Computed values

At the DFT-r2SCAN level, AlGa17Zn11 (Cm, monoclinic) shows a formation energy from the elements of 0.10 eV per atom.
According to DFT-r2SCAN, Fe4IrNb (F-43m, cubic) has a formation energy from the elements of -0.13 eV per atom.
According to DFT-r2SCAN, CaCuCmO3Cl (P4/nmm, tetragonal) has a formation energy from the elements of -2.54 eV per atom.
At the r²SCAN+rVV10 level, Bi4Sr3Zn2 (C2/m, monoclinic) shows a formation energy from the elements of -0.70 eV per atom.
At the r²SCAN+U+rVV10 level, TlMnGe2Cl8 (P-1) shows a formation energy from the elements of -1.04 eV per atom.
At the DFT-r2SCAN level, CaP2Pt2Y (P-3m1, trigonal) shows a formation energy from the elements of -1.40 eV per atom.
According to DFT-r2SCAN, CSbSc3 (Cmcm, orthorhombic) has a formation energy from the elements of -0.86 eV per atom.
At the DFT-r2SCAN level, RhAl2 (Fd-3m) shows a formation energy from the elements of -0.85 eV per atom.
According to DFT-r2SCAN, Ho4Ni2InGe4 (C2/m) has a formation energy from the elements of -0.87 eV per atom.
At the r²SCAN+rVV10 level, BrClSSn2 (P2/c, monoclinic) shows a formation energy from the elements of -0.75 eV per atom.
At the DFT-r2SCAN level, As3Ga3Sc10 (P-62m, hexagonal) shows a formation energy from the elements of -0.94 eV per atom.
According to DFT-r2SCAN, MgNZr2 (R-3m, rhombohedral) has a formation energy from the elements of -0.97 eV per atom.
According to r²SCAN+rVV10, KInBr4 (potassium tetrabromoindate) (Pnna, orthorhombic) has a formation energy from the elements of -1.34 eV per atom.
According to DFT-r2SCAN, CuPd4Sn (C2/m, monoclinic) has a formation energy from the elements of -0.33 eV per atom.
According to DFT-r2SCAN, beta-diniobium nitride (P-31m, trigonal) has a formation energy from the elements of -1.05 eV per atom. As measured, it has a formation enthalpy of -255.6 kJ/mol (298.15 K, combustion bomb calorimetry).
At the r²SCAN+rVV10 level, C6H5FN2O4 (Pc, monoclinic) shows a formation energy from the elements of -0.61 eV per atom.